{"formula": "rhombohedral Y3Sc5N8", "sg": "R-3m", "xc": "PET-MAD-S 1.6 (machine-learned potential)", "remark": "without LO-TO splitting", "highest phonon wavenumber at q = 0 (without LO–TO splitting) [cm^-1]": 625}
{"formula": "tetragonal GaMnGe", "sg": "P4/nmm", "case": "uniaxial ε_[100] = -2.4%, ε⊥ = 0", "xc": "HSE", "remark": "doubtful; without LO-TO splitting", "highest phonon wavenumber at q = 0 (without LO–TO splitting) [cm^-1]": 249}
{"formula": "trigonal Ga6P3As2Sb", "sg": "P3m1", "xc": "PET-MAD-S 1.6 (machine-learned potential)", "remark": "without LO-TO splitting", "highest phonon wavenumber at q = 0 (without LO–TO splitting) [cm^-1]": 373}
{"formula": "Cd2ZnS3", "sg": "P63mc", "xc": "HSE", "remark": "without LO-TO splitting", "highest phonon wavenumber at q = 0 (without LO–TO splitting) [cm^-1]": 332}
{"formula": "tetragonal Sn2YAg", "sg": "P4/mmm", "xc": "GGA-PBEsol", "remark": "without LO-TO splitting", "highest phonon wavenumber at q = 0 (without LO–TO splitting) [cm^-1]": 192}
{"formula": "trigonal Ag2Rh3Sb", "sg": "P-3m1", "case": "(0001)-plane biaxial strain: +2.4%", "xc": "r²SCAN", "remark": "without LO-TO splitting", "highest phonon wavenumber at q = 0 (without LO–TO splitting) [cm^-1]": 218}
{"formula": "monoclinic ThAg2K2S4", "sg": "C2/m", "case": "-0.8% uniaxial deformation along [100]", "xc": "GGA-PBEsol", "remark": "without LO-TO splitting", "highest phonon wavenumber at q = 0 (without LO–TO splitting) [cm^-1]": 285}
{"formula": "Ba3Sc2Cu2O5S2", "sg": "I4/mmm", "case": "-2.25% uniaxial strain along [001]", "xc": "r2SCAN+D3(BJ)-ATM", "remark": "without LO-TO splitting", "highest phonon wavenumber at q = 0 (without LO–TO splitting) [cm^-1]": 736}
{"formula": "L12-ordered Pt3Cr", "xc": "optB88-vdW", "remark": "without LO-TO splitting", "highest phonon wavenumber at q = 0 (without LO–TO splitting) [cm^-1]": 192}
{"formula": "A15 Fe", "sg": "Pm-3n", "xc": "GGA-PBEsol", "remark": "without LO-TO splitting", "highest phonon wavenumber at q = 0 (without LO–TO splitting) [cm^-1]": 371}
{"formula": "hexagonal Ga2FeSi", "sg": "P63/mmc", "case": "(0001)-plane biaxial strain: -1.2%", "xc": "HISS", "remark": "without LO-TO splitting", "highest phonon wavenumber at q = 0 (without LO–TO splitting) [cm^-1]": 422}
{"formula": "Sc2CH2", "sg": "P-3m1", "case": "on the lattice of Sc2CF2", "xc": "rVV10", "remark": "without LO-TO splitting", "highest phonon wavenumber at q = 0 (without LO–TO splitting) [cm^-1]": 946}
{"formula": "β-HgS", "sg": "F-43m", "case": "+0.5% uniaxial deformation along [001]", "xc": "r²SCAN", "remark": "without LO-TO splitting", "highest phonon wavenumber at q = 0 (without LO–TO splitting) [cm^-1]": 160, "observed": "HgS (F-43m): highest zone-centre phonon = 177 cm⁻¹ (film, optical spectra)"}
{"formula": "VTiSiC3", "sg": "P3m1", "xc": "HISS", "remark": "without LO-TO splitting", "highest phonon wavenumber at q = 0 (without LO–TO splitting) [cm^-1]": 835}
{"formula": "MgPtIn", "sg": "I4mm", "xc": "GGA-PBEsol", "remark": "without LO-TO splitting", "highest phonon wavenumber at q = 0 (without LO–TO splitting) [cm^-1]": 294}
{"formula": "tetragonal CuNiMn", "sg": "I4mm", "xc": "GGA-PBEsol", "remark": "without LO-TO splitting", "highest phonon wavenumber at q = 0 (without LO–TO splitting) [cm^-1]": 259}
{"formula": "tetragonal Ni2LuSi2", "sg": "I4/mmm", "xc": "PET-OMat-S (machine-learned potential)", "remark": "without LO-TO splitting", "highest phonon wavenumber at q = 0 (without LO–TO splitting) [cm^-1]": 435}
{"formula": "Al5PSb4", "sg": "R3m", "xc": "r²SCAN", "remark": "without LO-TO splitting", "highest phonon wavenumber at q = 0 (without LO–TO splitting) [cm^-1]": 424}
{"formula": "tetragonal ordered Mg0.5Zn0.5S", "sg": "I-42d", "xc": "GGA-PBEsol", "remark": "without LO-TO splitting", "highest phonon wavenumber at q = 0 (without LO–TO splitting) [cm^-1]": 352}
{"formula": "orthorhombic Cu2SrSiTe4", "sg": "I222", "xc": "optB88-vdW", "remark": "without LO-TO splitting", "highest phonon wavenumber at q = 0 (without LO–TO splitting) [cm^-1]": 332}
{"formula": "trigonal Pb2Mg2SSe3", "sg": "P3m1", "xc": "PET-OMat-S+D3(BJ) (machine-learned potential)", "remark": "without LO-TO splitting", "highest phonon wavenumber at q = 0 (without LO–TO splitting) [cm^-1]": 320}
{"formula": "monoclinic In2O3", "sg": "C2/m", "case": "+3% uniaxial deformation along [100]", "xc": "GGA-PBEsol", "remark": "without LO-TO splitting", "highest phonon wavenumber at q = 0 (without LO–TO splitting) [cm^-1]": 596, "observed": "unstrained In2O3 (cubic bixbyite, Ia-3): highest zone-centre phonon = 628 cm⁻¹ (powder, 300 K, Raman scattering)"}
{"formula": "rhombohedral Mo3Nb2", "sg": "R-3m", "case": "at 6 gigapascals", "xc": "GGA-PBEsol", "remark": "without LO-TO splitting", "highest phonon wavenumber at q = 0 (without LO–TO splitting) [cm^-1]": 259}
{"formula": "Ti2SiMoC4", "sg": "P3m1", "xc": "GGA-PBEsol", "remark": "without LO-TO splitting", "highest phonon wavenumber at q = 0 (without LO–TO splitting) [cm^-1]": 756}
{"formula": "rhombohedral Ti2ZrSe6", "sg": "R-3", "xc": "r2SCAN+D3(BJ)", "remark": "without LO-TO splitting", "highest phonon wavenumber at q = 0 (without LO–TO splitting) [cm^-1]": 286}
{"formula": "tetragonal Sc2AsSe", "sg": "P4/mmm", "xc": "r²SCAN", "remark": "without LO-TO splitting", "highest phonon wavenumber at q = 0 (without LO–TO splitting) [cm^-1]": 250}
{"formula": "InAl2N3", "sg": "I-4m2", "case": "-3% uniaxial strain along [110]", "xc": "r²SCAN", "remark": "without LO-TO splitting", "highest phonon wavenumber at q = 0 (without LO–TO splitting) [cm^-1]": 753}
{"formula": "rhombohedral Ti3N4", "sg": "R-3m", "xc": "AM05", "remark": "without LO-TO splitting", "highest phonon wavenumber at q = 0 (without LO–TO splitting) [cm^-1]": 710}
{"formula": "orthorhombic ordered InP0.75Sb0.25", "sg": "Amm2", "xc": "DFT-LDA", "remark": "without LO-TO splitting", "highest phonon wavenumber at q = 0 (without LO–TO splitting) [cm^-1]": 315}
{"formula": "monoclinic Ta6C5", "sg": "C2/m", "case": "biaxially strained by +2% in the (001) plane, cell otherwise fixed", "xc": "SevenNet-l3i5 (machine-learned potential)", "remark": "without LO-TO splitting", "highest phonon wavenumber at q = 0 (without LO–TO splitting) [cm^-1]": 697}
{"formula": "triclinic C5H3ClN2O2", "sg": "P1", "xc": "r2SCAN+D3(BJ)", "remark": "without LO-TO splitting", "highest phonon wavenumber at q = 0 (without LO–TO splitting) [cm^-1]": 3214}
{"formula": "trigonal Mg3SSe2", "sg": "P3m1", "xc": "GGA-PBEsol", "remark": "without LO-TO splitting", "highest phonon wavenumber at q = 0 (without LO–TO splitting) [cm^-1]": 373}